Calculated properties

Q: What does DFT-HSE06 give for the (101) facet of MnFe2Co3 (P4/mmm) (10.7 Å film)?
A: The calculated band gap Eg is 0.00 eV.

Q: What does DFT-HSE06 give for the (100) facet of Ca3Cu4Ga4 (I-43m) (11.2 Å film)?
A: The calculated band gap Eg is 0.00 eV.

Task: estimate the DFT-PBEsol result for the (110) surface of ThSb (Pm-3m) (8.1 Å film).
Answer: calculated band gap Eg 0.00 eV

Q: What does HSE06+D3(BJ) give for a 2D slab of Ti2Sn3SSe9 (Cm) (1 layer)?
A: The calculated band gap Eg is 0.00 eV.

Q: What does DFT-r2SCAN give for the (110) surface of MoPd8 (I4/mmm) (17.4 Å film)?
A: The calculated band gap Eg is 0.00 eV.

Task: estimate the DFT-HSE06 result for the (100) facet of Ir8Rh (I4/mmm) (12.2 Å film).
Answer: calculated band gap Eg 0.00 eV

In the lab, bulk Sb2S3 (orthorhombic stibnite, Pnma) shows a band gap of 1.7 eV (single crystal, optical absorption).
Task: estimate the HSE06@PBE result for a 2D slab of orthorhombic diantimony trisulfide (1 layer).
Answer: calculated band gap Eg 1.96 eV

Q: What does HSE06+D3(BJ) give for a sheet of USbAsO6 (Cm) (2 layers)?
A: The calculated band gap Eg is 2.73 eV.

Task: estimate the BLYP+D3 result for In3Ga2SbAs4 (Cm).
Answer: calculated band gap Eg 0.00 eV

Q: What does DFT-HSE06 give for a slab model of the (10-10) surface of La6AlSb2 (about 7 Å thick (on the ordered crystal's own axes))?
A: The calculated band gap Eg is 0.00 eV.

Task: estimate the HSE06+D3 result for a 2D slab of LaFI2 (P6_3/mmc) (1 layer).
Answer: calculated band gap Eg 3.84 eV

As measured, bulk SmNbO4 (monoclinic fergusonite, C2/c) has a band gap of 4.95 eV (powder, UV-vis diffuse reflectance).
Q: What does DFT-PBEsol give for the (010) facet of samarium orthoniobate (SmNbO4) (C2/c) (5.5 Å film)?
A: The calculated band gap Eg is 0.00 eV.

Task: estimate the HSE06@PBE result for B12SbP (R3m).
Answer: calculated band gap Eg 3.41 eV

Q: What does DFT-PBEsol give for the (110) facet of InGaNAs (Pmc2_1) (13.2 Å film)?
A: The calculated band gap Eg is 0.44 eV.

Task: estimate the DFT-PBEsol result for the (111) surface of Sc2Ni6B (Fm-3m) (17.3 Å film).
Answer: calculated band gap Eg 0.00 eV

Task: estimate the HSEsol result for the (10-10) surface of Y6AlSb2 (P-62m) (14.1 Å film).
Answer: calculated band gap Eg 0.00 eV